{"formula": "Pd9InSn2", "sg": "P-3m1, trigonal", "xc": "LDA", "remark": "doubtful: it includes the strain energy of another functional's geometry", "formation energy referenced to the Pm-3m phases of Pd3Sn and Pd3In [meV atom⁻¹]": 1.087}
{"formula": "Al3As2Sb", "sg": "P3m1, trigonal", "case": "(0001) in-plane biaxial strain of +1%", "xc": "r2SCAN", "E_strained − E_unstrained [meV atom⁻¹]": 2.280, "mean in-plane stress σ∥ (positive = tensile) [GPa]": 1.445}
{"formula": "Cs3TaS4", "sg": "I-43m, cubic", "xc": "PBEsol", "atomic volume [Å3/atom]": 36.0, "expt.": "Cs3TaS4 (Pnma): volume = 35.46 Å³/atom (153 K, diffraction)"}
{"formula": "Cu2Ni3Sn2", "sg": "R-3m, rhombohedral", "xc": "HISS+SOC", "atomic volume [Å3/atom]": 13.7}
{"formula": "HfPtPd2", "sg": "I4/mmm, tetragonal", "xc": "SOGGA", "atomic volume [Å3/atom]": 15.5}
{"formula": "SnSi3", "sg": "Cmcm, orthorhombic", "case": "(100) in-plane biaxial strain of -1.5%", "xc": "AM05", "remark": "doubtful", "E_strained − E_unstrained [meV atom⁻¹]": 3.768}
{"formula": "Cd3Ga3Bi3SeS2", "sg": "Cm, monoclinic", "xc": "rVV10", "density of states within about 0.4 eV of the Fermi energy [states/eV per atom]": 0.070}
{"formula": "La2YScO6", "sg": "R3, rhombohedral", "xc": "PBEsol", "atomic volume [Å3/atom]": 14.8}